Computed values

Formula & Space group & System & Functional & Computed electronic band gap [eV] & experimental value \\
\hline
InBiTa2O8 & P-1 & - & r2SCAN+SOC & 3.50 & - \\
tetragonal Ti$_4$NiCu$_3$ & No. 99 & - & WC & 0.00 & - \\
monoclinic Sr$_2$CuPbTe$_4$ & No. 10 & - & HSE & 0.00 & - \\
orthorhombic SrSiN$_2$ & No. 64 & on the lattice of BaSiN2 & LAK & 2.89 & unstrained SrSiN2 (P21/c): band gap = 4.2 eV (powder, diffuse reflectance) \\
LiGeNO & R3m & - & rSCAN & 2.98 & - \\
Sr6HfO8 & Fm-3m & - & HSE & 5.14 & - \\
PtN2O2 & R-3m & +4.5% biaxial strain in the (0001) plane & HSE06+D3 & 2.70 & - \\
rhombohedral MgPb$_3$S$_3$Se & No. 160 & - & r²SCAN & 0.56 & - \\
delafossite CuGaO2 & R-3m & - & evGW0@PBEsol & 2.36 & band gap = 2.55 eV (powder, optical absorption) \\
tetragonal ordered Sc$_{0.5}$Al$_{0.5}$N & No. 123 & +3.6% biaxial strain in the (001) plane & DFT-LDA & 0.48 & - \\
monoclinic InGaB$_2$P$_3$Sb & No. 8 & on the lattice of InGaB2As3Sb & r2SCAN+SOC & 0.00 & - \\
orthorhombic SrCuO$_2$ & - & at 5 GPa & HSE & 0.00 & SrCuO2 (Cmcm): optical gap = 1.42 eV (roughly, for light polarised along the Cu–O chains, at 300 K, by optical absorption and photoreflectance, on a single crystal) \\